Formula; Symmetry; experiment; Functional; Result
Ti₃BN; Cmcm, No. 63; -; r2SCAN; cell volume per atom 11.6 Å3/atom
AlCaB₃O₇; Pc, No. 7; AlCaB3O7 (Cmme): volume = 8.51 Å³/atom (diffraction); r2SCAN; cell volume per atom 9.1 Å3/atom
ScBaSi; P4/nmm, No. 129; -; r2SCAN+rVV10, from the Fermi surface; average Drude plasma frequency 2.10 eV
Zr₃YN₄; Pm-3m, No. 221; -; r2SCAN; magnetic moment per atom 0.00 μB/atom